Calculated properties

Q: What does optB86b-vdW give for Mg2ZnO3 (Immm, orthorhombic) (+0.8% uniaxial strain along [001])?
A: The calculated band gap is 2.94 eV.

Q: What does TASK give for RbAsCl3F (P1) (-4.5% biaxial strain in the (001) plane, other dimensions held)?
A: The calculated band gap is 4.45 eV.

Q: What does PBE0 give for Al4AsSb3 (P3m1, trigonal) (+3% uniaxial strain along [0001], other dimensions held)?
A: The calculated band gap is 1.51 eV.

Task: estimate the PBEsol+D3 result for B4CO4 (I-4, tetragonal) (at 2.5 GPa).
Answer: calculated band gap 5.32 eV

Task: estimate the vdW-DF-cx result for W5GeSi4 (P4/mmm).
Answer: calculated band gap 0.00 eV

Q: What does HISS give for K4TlF5 (I4, tetragonal) (on the lattice of Rb4TlF5)?
A: The calculated band gap is 6.17 eV.

Q: What does r2SCAN meta-GGA give for TiMo2Si2C5 (R3m) (+1% biaxial strain in the (0001) plane)?
A: The calculated band gap is 0.00 eV.

Q: What does r2SCAN meta-GGA give for scandium(III) selenide (Immm, orthorhombic)?
A: The calculated band gap is 1.01 eV.
Experiment gives Sc2Se3 (Fddd) a band gap of 2.13 eV.

Q: What does GW (G₀W₀@r2SCAN) give for Mg3ZnS2Te2 (Pmm2)?
A: The calculated band gap is 3.29 eV.

Task: estimate the LDA+U result for K3Zn2F7 (I4/mmm, tetragonal).
Answer: calculated band gap 4.85 eV

Q: What does r2SCAN meta-GGA give for AgCuAl2O4 (P-6m2, hexagonal) (+1% biaxial strain in the (0001) plane) (remark: doubtful: two programs disagree under PBEsol)?
A: The calculated band gap is 1.35 eV.

Task: estimate the WC result for half-Heusler NbRuSb (F-43m).
Answer: calculated band gap 0.34 eV

Q: What does CAM-B3LYP give for InGaAl2Sb4 (I-4, tetragonal)?
A: The calculated band gap is 3.40 eV.

Task: estimate the r2SCAN meta-GGA result for CdBiP (C2, monoclinic).
Answer: calculated band gap 0.00 eV

Q: What does revPBE0 give for In3AlSb4 (Amm2)?
A: The calculated band gap is 1.36 eV.

Task: estimate the DD-RSH-CAM result for γ-nitrogen (N) (at 2 GPa).
Answer: calculated band gap 13.24 eV
Experiment gives N2 (Pa-3) an optical gap of 8.5 eV (film, 6 K, VUV absorption).